Calculated properties

In the lab, unstrained Co2Ge (hexagonal, P63/mmc) shows a band gap of 0 eV (metallic, no gap).
Task: estimate the PBEsol result for Co₂Ge in Pnma, No. 62 ([100] axis strained uniaxially by -2.25%).
Answer: calculated band gap 0.00 eV

Q: What does PBE give for InAlPSb in Pmm2 (-1% biaxial strain in the (001) plane)?
A: The energy relative to the unstrained cell is 1.639 meV/atom and the mean in-plane stress, positive in tension is -0.850 GPa.

Task: estimate the r2SCAN result for a two-dimensional (2D) nanosheet of TaRe₂S₅Se (remark: doubtful).
Answer: work function 4.74 eV

Q: What does PBE+U give for Cs₅RbFe₂O₅ in Cm, No. 8?
A: The lattice constant a is 7.620 Å, the lattice constant b is 12.46 Å, the lattice constant c is 7.479 Å and the β of the conventional cell is 97.80 °.

Q: What does r²SCAN+D3(BJ) give for Mo3VS8 in Imm2?
A: The density of states within about 0.4 eV of the Fermi level is 0.226 states/eV per atom.

In the lab, Mo (Im-3m) shows a volume of 15.57 Å³/atom (diffraction).
Task: estimate the r2SCAN result for Mo.
Answer: volume 15.7 Å³ per atom

Q: What does SevenNet-l3i5 (machine-learned potential) give for NaLaIrO₄ in I4mm, No. 107?
A: The volume is 13.7 Å³ per atom.

Q: What does r2SCAN give for In2Al3P2As3 in R3m (at 4 GPa)?
A: The calculated smallest direct gap is 1.601 eV.

In the lab, GeBi4Te7 (P-3m1) shows a band gap of 0.21 eV (electrical resistivity).
Task: estimate the HSE06@PBE result for GeBi₄Te₇ in P3̄m1, No. 164.
Answer: calculated smallest direct gap 0.649 eV

Q: What does PBEsol give for Li3Cd in Fm-3m (remark: doubtful)?
A: The volume is 17.7 Å³ per atom.

Q: What does PBE give for In₂GaP₂As in Imm2, No. 44?
A: The lattice constant a is 4.148 Å, the lattice constant b is 4.165 Å, the lattice constant c is 17.71 Å, the density is 4.734 g/cm³, the mean distance to the nearest neighbour is 2.517 Å and the shortest distance from In to its first shell of neighbours is 2.568 Å.

In experiments on Nb2O5 (C2/c), the volume is 11.91 Å³/atom (diffraction).
Q: What does MACE-MPA-0 (machine-learned potential) give for Nb₂O₅ in Pmmn, No. 59?
A: The volume is 14.7 Å³ per atom.

Q: What does MACE-MPA-0 (machine-learned potential) give for K₂ZnC₂O₆ in R3̄m, No. 166 (remark: doubtful: the cell is unstable against strain in DFT)?
A: The elastic constant C11 is 116.2 GPa, the elastic constant C12 is 81.53 GPa, the elastic constant C13 is 21.72 GPa, the elastic constant C33 is 39.46 GPa and the elastic constant C44 is -1.22 GPa.

Experimentally, CeRuPO (P4/nmm) at ambient pressure has a = 4.026, c = 8.256 Å (powder).
Task: estimate the PBEsol result for CeRuPO in P4/nmm, No. 129 (pressurized to 20 GPa).
Answer: lattice constant a 3.885 Å, lattice constant c 7.330 Å, density 8.650 g/cm³, mean distance to the nearest neighbour 2.268 Å, shortest distance from P to its first shell of neighbours 2.278 Å and longest distance from P to its first shell of neighbours 2.278 Å

Q: What does PBE+D3(BJ) give for PbSnCl₆ in R3, No. 146?
A: The bulk modulus is 12 GPa.

Q: What does MACE-MPA-0 (machine-learned potential) give for ordered Si₀.₅Sn₀.₅ in P6₃mc, No. 186?
A: The lowest optical phonon at the zone centre (negative if imaginary) is 67.31 cm⁻¹.